| formula | symmetry | case | functional | remark | result | measured |
|---|---|---|---|---|---|---|
| GeSi4C5 | I-4m2 | - | GGA-PBE | - | density 3.761 g/cm³; mean distance to the nearest neighbour 1.907 Å; lattice constant a 3.129 Å; lattice constant c 22.11 Å; mean distance from the Ge site to its 4 nearest neighbours 1.969 Å | - |
| Cu | Fm-3m | - | r²SCAN | - | density of states within about 0.2 eV of the Fermi level 0.285 states/eV per atom; mean Fermi velocity 11.49 10⁵ m/s | - |
| rock salt LiCl | Fm-3m, no. 225 | +2% uniaxial deformation along [111] | GGA-PBE | - | volume 17 Å³ per atom | unstrained LiCl (Fm-3m): volume = 17.00 Å³/atom (diffraction) |
| Ta6O13 | C2/m | +2.4% biaxial strain in the (001) plane, other dimensions held | rSCAN | - | density of states within about 0.4 eV of the Fermi level 0.301 states/eV per atom | - |
| CrN | I4/mmm | +2% uniaxial strain along [001], other dimensions held | revPBE | doubtful | density of states within about 0.4 eV of the Fermi level 0.519 states/eV per atom | - |
| tetragonal Pb3ZrTi2O9 | P4mm, no. 99 | (001) in-plane biaxial strain of +1.5% | LDA | - | hole mass (harmonic mean over directions) 0.538 m_e | - |
| orthorhombic WSnS2Te2 | Imm2, no. 44 | - | SevenNet-l3i5 (machine-learned potential) | doubtful: it relaxed to a cell whose proportions differ from the given one's by over 8% | energy of formation -0.3 eV per atom | - |
| orthorhombic Au3Cu3Sn2 | Amm2, no. 38 | +4.5% uniaxial deformation along [100] | GGA-PBEsol | doubtful | energy relative to the unstrained cell 4.294 meV/atom | - |
| tetragonal Pt2Cu | I4/mmm, no. 139 | keeping the Co2Cu lattice | RPBE | - | density of states within about 0.2 eV of the Fermi level 0.910 states/eV per atom; mean Fermi velocity 4.537 10⁵ m/s | - |
| trigonal CdZn3S4 | P3m1, no. 156 | +2.4% uniaxial deformation along [1-100] | r²SCAN | - | volume 21 Å³ per atom | - |
| trigonal Nb3MoS7Se | P3m1, no. 156 | +1.5% (0001) biaxial strain, out-of-plane dimension fixed | LDA | - | energy relative to the unstrained cell 6.436 meV/atom; mean in-plane stress, positive in tension 3.624 GPa | - |
| SnGeO4 | Cmmm | - | GGA-PBEsol | doubtful: the result may owe much to the strain of another method's geometry | computed band gap 0.6 eV | - |
| rock salt HfN | Fm-3m, no. 225 | external pressure of 20 GPa | LDA | - | volume 10 Å³ per atom | HfN (Fm-3m) at ambient pressure: volume = 11.53 Å³/atom (diffraction) |
| ScSbSe2Te | R3m | - | PBE+D3(BJ) | without LO-TO splitting | top optical phonon 253 cm⁻¹ | - |
| monoclinic Cd5ZnS5Se | P2, no. 3 | +3% uniaxial deformation along [001] | r²SCAN | - | volume 25 Å³ per atom | - |
| monoclinic MgZnO2 | Cm, no. 8 | (010) in-plane biaxial strain of -1% | GGA-PBEsol | - | longest distance from O to its first shell of neighbours 1.987 Å; strain normal to the (010) plane 1.099 % | - |
| tetragonal Sr2Fe2OS2F2 | I4/mmm, no. 139 | FM state | PW91 | - | net moment 0.9 μB per atom | - |
| AuAg2Sb | P3m1 | - | RPBE | doubtful | mean Fermi velocity 9.462 10⁵ m/s | - |
| orthorhombic Co2NiSi6 | Immm, no. 71 | external pressure of 8 GPa | GGA-PBEsol | - | density of states within about 0.2 eV of the Fermi level 0.203 states/eV per atom | - |
| cubic BiSb | Fm-3m, no. 225 | - | LDA | - | shear modulus (Hill average) 26.25 GPa; Young's modulus (Hill average) 68.65 GPa; energy relative to the P21/m structure 33.93 meV/atom | - |
| tetragonal ZnFeO2 | P4/mmm, no. 123 | - | PET-OMat-S (machine-learned potential) | - | lowest optical phonon at the zone centre (negative if imaginary) -300.6 cm⁻¹ | - |
| rhombohedral Gd2MnAlO6 | R-3, no. 148 | - | r²SCAN | - | density of states within about 0.2 eV of the Fermi level 0.357 states/eV per atom; spin polarisation near the Fermi level 100 %; largest spin moment on one atom 6.765 μB | - |
| trigonal MnAs2O6 | P-31m, no. 162 | - | GGA-PBE | - | elastic constant C44 38.25 GPa; largest spin moment on one atom 4.519 μB; Poisson's ratio (Hill average) 0.298; longitudinal speed of sound in a polycrystal 6.552 km/s; transverse speed of sound in a polycrystal 3.511 km/s; elastic Debye temperature 526.9 K | - |
| L10 FePd | P4/mmm, no. 123 | spin-paired calculation | GGA-PBE | - | computed band gap 0.0 eV | - |
| trigonal MgCdZnO3 | P3m1, no. 156 | +1.5% uniaxial deformation along [1-100] | GW (G₀W₀@PBE) | - | computed smallest direct gap 2.085 eV | - |
| trigonal PbSiCO | P3m1, no. 156 | - | rev-vdW-DF2 | - | density 7.511 g/cm³; mean distance to the nearest neighbour 1.944 Å; lattice constant a 3.205 Å; lattice constant c 6.542 Å; mean distance from the Si site to its 4 nearest neighbours 1.853 Å | - |
| 2H-WSSe | P6_3mc, no. 186 | - | LDA | - | computed band gap 0.8 eV | WSSe (P3m1): optical gap = 1.89 eV (film, 1 layer, 4 K, reflectance contrast and photoluminescence) |
| wurtzite CdTe | P6_3mc, no. 186 | - | HSE | - | computed smallest direct gap 1.480 eV | CdTe (P63mc): band gap = 1.47 eV (film, UV-Vis absorption) |
| trigonal In2GaAsSb2 | P3m1, no. 156 | - | PBE+D3(BJ) | - | energy of formation -0.1 eV per atom | - |
| hexagonal ScN | P6_3mc, no. 186 | keeping the InN lattice | LDA | - | computed band gap 2.7 eV | unstrained ScN (Fm-3m): band gap = 0.9 eV |
| orthorhombic MnCoSi | Pnma, no. 62 | - | LDA | - | volume 11 Å³ per atom | volume = 12.27 Å³/atom (diffraction) |
| orthorhombic RhIrO4 | Cmmm, no. 65 | under +1.12% shear between [100] and [001] | PET-OMat-S (machine-learned potential) | - | energy relative to the unstrained cell 0.470 meV/atom; shear stress 1.258 GPa | - |